According to optB86b-vdW, Pt2PdSb2 (No. 166) (+2% uniaxial strain parallel to [1-100]) has a theoretical bandgap of 0.00 eV.
At the PET-OMat-S (machine-learned potential) level, Mg2SiGeBi4 (I-4) (on the lattice of Mg2SiGeSb4) shows a lowest zone-centre optic mode frequency (negative when imaginary) of -26.33 1/cm.
At the PBEsol level, Cd3BeTe4 (No. 121) shows a polycrystalline shear modulus in the Voigt-Reuss-Hill approximation of 18.23 GPa, a Young's modulus E in the Hill approximation of 48.27 GPa, a second-order elastic constant C11 of 61.79 GPa, a second-order elastic constant C12 of 37.82 GPa and a second-order elastic constant C13 of 37.74 GPa.
At the OFR2 level, RuTa3 (No. 71) (remark: doubtful: it includes the strain energy of another functional's geometry) shows a ΔE (vs. P4/mmm phase) of 26.30 meV per atom.
At the HSE06 level, Al4LaY (No. 216) shows a ΔE_f of -0.57 eV per atom.
At the LDA level, Al4InSbAs4 (No. 160) (+1% (11-20) biaxial strain) shows a V/N of 24.9 Å³/atom.
At the r²SCAN+D3(BJ) level, CSe (No. 62) (under 0.5 GPa) shows an a-axis length of 7.859 Å, a volumetric mass density of 3.003 g/cc, a mean distance to the closest neighbouring atom of 1.667 Å, a minimum first-shell distance around C of 1.667 Å, a longest C–X distance (X = first-shell neighbor) of 1.667 Å and a ΔV/V_0 of -7.492 %.
At the CHGNet 0.3.0 (machine-learned potential) level, NbAs (I41md) (-1% biaxial strain in the (110) plane) shows a strain energy per atom of 1.691 meV per atom and a ⟨σ_∥⟩ (tension positive) of -1.500 GPa.
According to r²SCAN+rVV10, Zn2Be3Te5 (I-4m2) (remark: doubtful: it includes the strain energy of another functional's geometry) has a ΔE_f of -0.47 eV per atom.
According to HSE06, ZnMg3Se3Te (No. 6) has a V/N of 27.1 Å³/atom.
According to MACE-MPA-0 (machine-learned potential), BiSbO4 (I41/a) has a V/N of 14.0 Å³/atom. Experiment gives BiSbO4 (C2/c) a volume of 12.86 Å³/atom (293 K, diffraction).
According to PET-MAD-S 1.6 (machine-learned potential), Mg3Cd2Se5 (I-4m2) has a lowest zone-centre optic mode frequency (negative when imaginary) of 40.09 1/cm.
At the MACE-MPA-0 (machine-learned potential) level, ScYGe2O7 (No. 5) (-2.4% (001) biaxial strain) (remark: without LO-TO splitting) shows a highest phonon wavenumber at q = 0 (without LO–TO splitting) of 856 1/cm.
According to HSEsol, TiMo2SiC4 (P3m1) has a bulk modulus B of 223 GPa.
According to HSE06, MoNa3O3F3 (No. 146) has a theoretical bandgap of 5.59 eV.
According to r²SCAN, CsRb7Te4 (Pm) has a Cs–neighbour distance averaged over the 4 closest atoms of 3.716 Å and a Rb–neighbour distance averaged over the 4 closest atoms of 3.775 Å.